Simulation summary

According to HSE06, rhombohedral scandium copper selenide (ScCuSe2) (R-3m) has a volume of 25.3 Å³/atom.
At the AM05 level, tetragonal Cl5Cs2ISi (I4mm) shows a volume of 32.9 Å³/atom.
At the mBEEF level, cubic calcium titanium tin oxide (Ca2TiSnO6) (Fm-3m) shows a volume of 12.3 Å³/atom.
At the PET-OMAD-S+D3(BJ) (machine-learned potential) level, orthorhombic BaBrSe (Immm) shows a volume of 33.4 Å³/atom.
At the PBEsol level, ScInN2 (R3m) shows a volume of 14.7 Å³/atom.
According to r2SCAN, monoclinic indium aluminum nitride (In2AlN3) (Pm) has a volume of 13.7 Å³/atom.
At the PET-OMat-S (machine-learned potential) level, cubic Au-Mg-Cu-Zn compound AuMgCuZn (F-43m) shows a volume of 15.5 Å³/atom.
According to r2SCAN+D3(BJ)-ATM+SOC, orthorhombic rubidium thallium potassium hydride (Rb2TlKH4) (Cmmm) has a volume of 23.0 Å³/atom.
At the PBEsol level, TiHfTaGe6 (P2) shows a volume of 16.1 Å³/atom.
At the GAM level, rhombohedral AsIn6NP4 (R3) shows a volume of 25.1 Å³/atom.
At the mBEEF level, infinite-layer CuO2Sr ([100] axis strained uniaxially by +0.75%) shows a volume of 13.6 Å³/atom.
At the optPBE-vdW level, orthorhombic Ga5N3PSb (Imm2) shows a volume of 16.6 Å³/atom.
According to r2SCAN, B2NP (P-4m2) (-1.5% biaxial strain in the (110) plane) has a volume of 8.4 Å³/atom.
At the LDA+U level, tetragonal magnesium neodymium platinum germanide (MgNdPtGe2) (I-4m2) shows a volume of 18.8 Å³/atom.
As measured, Cd2SnO4 (Pbam) has a volume of 12.51 Å³/atom (diffraction). According to PBEsol, monoclinic dicadmium stannate (Cd2SnO4) (C2/m) has a volume of 13.4 Å³/atom.
According to PBEsol, rhombohedral beryllium magnesium selenide (BeMg3Se4) (R3m) has a volume of 23.7 Å³/atom.
According to r2SCAN, tetragonal Cl5FPb2 (I4mm) has a volume of 35.1 Å³/atom.
According to r2SCAN+rVV10, Ge2Se3 (R-3m) has a volume of 22.1 Å³/atom.
At the MS2 level, cubic aluminium orthovanadate (AlVO4) (F-43m) shows a volume of 21.2 Å³/atom.
At the HSE06 level, tetragonal Zr-Ta-Al compound ZrTa2Al4 (I4/mmm) shows a volume of 17.4 Å³/atom.
At the HSE06 level, hexagonal CdOSrTe (P63mc) shows a volume of 26.0 Å³/atom.
At the PET-MAD-S 1.6 (machine-learned potential) level, Sc4Ga2N (I4/mmm) shows a volume of 18.9 Å³/atom.
According to optB88-vdW, trigonal Fe-Pb compound Fe5Pb (P-3m1) has a volume of 13.6 Å³/atom.
According to r2SCAN, rhombohedral CGe3Pb6 (R3m) has a volume of 31.2 Å³/atom.